First-principles data

1. Lu₂Se₃ (space group R3̄c, rhombohedral): MACE-MPA-0 (machine-learned potential) atomic volume 27 Å³/atom
2. ScY₂InO₆ (space group R3, rhombohedral): r²SCAN average electron effective mass 0.49 mₑ
3. 1T-TiSe₂ (space group P3̄m1, trigonal), at 1.5 GPa: LDA atomic volume 19 Å³/atom [lab value: TiSe2 (P-3m1) at ambient pressure: volume 21.60 Å³/atom (diffraction)]
4. cinnabar HgTe (space group P3₁21, trigonal): GW (G0W0@PBE) calculated direct band gap 0.893 eV [lab value: HgTe (F-43m): band gap 0 eV (a semimetal, at an unstated temperature)]
5. In₂AsSb (space group P3m1, trigonal), at 1.5 GPa: AM05 atomic volume 31 Å³/atom
6. Ni₂CuSn (space group Fm3̄m, cubic): PET-OMat-S (machine-learned potential) atomic volume 13 Å³/atom [lab value: volume 13.05 Å³/atom (diffraction)]
7. SrPbTiSnO₆ (space group P4mm, tetragonal): PBE (remark: doubtful: it includes the strain energy of another functional's geometry) formation enthalpy -2.2 eV per atom
8. Ni₃Ag₃Sn₂ (space group Pmm2, orthorhombic): PBE formation enthalpy 0.0 eV per atom
9. NbMoS₂Se₂ (space group Pm, monoclinic): GFN1-xTB (tight binding) (remark: without LO-TO splitting) top zone-centre optical mode 340 cm-1
10. VReS₄, 2D sheet: r²SCAN ionization potential 5.8 eV
11. Cu3GeTe (space group Pmmm): PET-OMAD-S (machine-learned potential) lowest zone-centre optic mode frequency (negative when imaginary) -101.2 cm-1
12. rhombohedral BiFeO₃, +2% uniaxial strain along [0001]: PBEsol (remark: not the ground state; doubtful) strain energy Es 1.339 meV per atom, σ_uniaxial (tensile > 0) 2.048 GPa
13. NaBiTi₂O₆ (space group I4̄2m, tetragonal): PBEsol (remark: doubtful) mh* (harmonic average over directions) 1.985 mₑ
14. WTiSi₂ (space group Imm2, orthorhombic), +0.5% uniaxial strain along [001]: PBEsol atomic volume 14 Å³/atom
15. w-BN, +2% uniaxial strain along [1-100]: PBE atomic volume 6 Å³/atom [lab value: unstrained BN (F-43m): volume 5.91 Å³/atom (diffraction)]
16. NaTa₂O₅ (space group Pmmn, orthorhombic), on the lattice of NaV2O5: r²SCAN mean NN distance 1.938 Å, ⟨d⟩ from the Ta site to its 5 NNs 1.964 Å
17. Li₂AuGe (space group F4̄3m, cubic), at 3 GPa: r²SCAN electronic density of states near the Fermi level (within about 0.2 eV) 0.240 states/eV per atom, Fermi-surface average of vF 10.29 10⁵ m/s
18. CdS (space group P6₃/mmc, hexagonal), +2% uniaxial strain along [11-20]: r²SCAN calculated direct band gap 1.114 eV [lab value: unstrained CdS (hexagonal, P63mc): band gap 2.42 eV]
19. MgCd2S3 (space group P63mc), at 4.5 GPa: PBE calculated direct band gap 1.777 eV
20. Cu2InGaO4 (space group Pnnm): PBE average electron effective mass 0.45 mₑ
21. ZnTe (space group P6₄22, hexagonal), +2.25% biaxial strain in the (0001) plane: r²SCAN atomic volume 26 Å³/atom [lab value: unstrained ZnTe (F-43m): volume 28.22 Å³/atom (diffraction)]
22. reidite (ZrSiO4) (space group I41/a), +1% biaxial strain in the (001) plane: PBE strain perpendicular to the (001) plane -0.924 %
23. MgCd3S4 (space group Amm2): HSE06@PBE calculated direct band gap 2.367 eV
24. LaYSc₂O₆ (space group P3̄m1, trigonal): PBE (remark: doubtful: it includes the strain energy of another functional's geometry) formation enthalpy -3.5 eV per atom
25. ScCu₄In₃O₈ (space group C2/m, monoclinic), -1.6% biaxial strain in the (001) plane: PBE lattice parameter along the a axis 11.64 Å, lattice constant b 3.264 Å, unit-cell edge length c 11.67 Å, theoretical density 5.834 g/cm3, mean NN distance 1.926 Å, distance from scandium to the closest atom in its first coordination shell 2.130 Å
26. willemite-II Si₃N₄, +3% biaxial strain in the (111) plane, other dimensions held: PBE0@PBE calculated direct band gap 5.828 eV [lab value: unstrained Si3N4 (γ, spinel, Fd-3m): band gap 5.05 eV (direct)]
27. wurtzite BAs (space group P63mc): PET-OMat-S (machine-learned potential) atomic volume 14 Å³/atom [lab value: BAs (F-43m): volume 13.63 Å³/atom (diffraction)]
28. MnFePtPd (space group P4mm): PBE electronic density of states near the Fermi level (within about 0.4 eV) 0.837 states/eV per atom, highest spin magnetic moment among all atomic sites 3.826 μ_B
29. TaNbO5 (space group Pm), -1% uniaxial strain along [100]: PBEsol (remark: doubtful) average electron effective mass 0.51 mₑ
30. MnCoSb₄ (space group P2/m, monoclinic): MACE-MPA-0 (machine-learned potential) (remark: without LO-TO splitting) top zone-centre optical mode 249 cm-1
31. Mg4S2SeTe (space group P3m1): GW (G0W0@PBE) calculated band gap 2.6 eV
32. MoN (space group P63/mmc), on the lattice of NbN: PBE lowest zone-centre optic mode frequency (negative when imaginary) 93.59 cm-1